Calculated properties

Within r2SCAN meta-GGA, TiMnFeSi (F-43m, #216) is found to have an atomic volume of 12 Å³ per atom.

Within r2SCAN+U, CaFeF6 (P21/c) is found to have an atomic volume of 15 Å³ per atom.

Pd2PtCu (Cmmm, #65) was studied in DFT (PBEsol), where its atomic volume equals 14 Å³ per atom.

Ta2V3Os3 (Pm, #6) was studied in r2SCAN meta-GGA, where its atomic volume equals 15 Å³ per atom.

BaYbP2O6 (P312, #149) was studied in r2SCAN+rVV10, where its atomic volume equals 16 Å³ per atom.

Within DFT (PBEsol), Ni2Al2Si (P3m1, #156) is found to have an atomic volume of 13 Å³ per atom.

Lu3BiO6 (Cmc21, #36) was studied in r2SCAN meta-GGA, where its atomic volume equals 14 Å³ per atom.

InOsO4 (I41md) was studied in r2SCAN meta-GGA, where its atomic volume equals 12 Å³ per atom.

Within r2SCAN+rVV10, Ta2NbS6 (P63/mcm, #193) is found to have an atomic volume of 20 Å³ per atom.

Within r2SCAN meta-GGA, Re2Ni3Si (P63/mmc, #194) is found to have an atomic volume of 12 Å³ per atom.

Ba2SrI6 (P-3, #147) was studied in r2SCAN+rVV10, where its atomic volume equals 41 Å³ per atom.

Within r2SCAN+U, La2FeVO6 (P-1, #2) is found to have an atomic volume of 12 Å³ per atom.

Within r2SCAN+rVV10, Tl4SnSe2S2 (Cc, #9) is found to have an atomic volume of 30 Å³ per atom.

Measurements on HgTe (F-43m) find a volume of 33.50 Å³/atom (diffraction). Within r2SCAN meta-GGA, cinnabar HgTe (P3121, #152) is found to have an atomic volume of 33 Å³ per atom.

Experimentally, CsMn(CN)3 (Fm-3m) has a volume of 18.64 Å³/atom (293 K, diffraction). Within r2SCAN meta-GGA, CsMn(CN)3 (Fm-3m, #225) is found to have an atomic volume of 19 Å³ per atom.

CrAsO3 (P-31c, #163) was studied in r2SCAN+rVV10, where its atomic volume equals 13 Å³ per atom.

BaCaGd2O5 (Cmcm, #63) was studied in DFT (PBE), where its atomic volume equals 16 Å³ per atom.

VOF (P21/c, #14) was studied in r2SCAN+rVV10, where its atomic volume equals 10 Å³ per atom.

Na(HF)2F·H2O (C2221) was studied in r2SCAN+rVV10, where its atomic volume equals 10 Å³ per atom.

Na2Au3In (R-3m) was studied in DFT (PBE), where its atomic volume equals 22 Å³ per atom.

Al3PSe3 (Amm2, #38) was studied in r2SCAN meta-GGA, where its atomic volume equals 23 Å³ per atom.

Rb2MnI4 (P21/m, #11) was studied in r2SCAN+rVV10, where its atomic volume equals 43 Å³ per atom.

RbCu4Cl5 (I-4, #82) was studied in HSE06 hybrid DFT, where its atomic volume equals 24 Å³ per atom.

OsTa5Se3 (Pmmn, #59) was studied in r2SCAN+rVV10, where its atomic volume equals 19 Å³ per atom.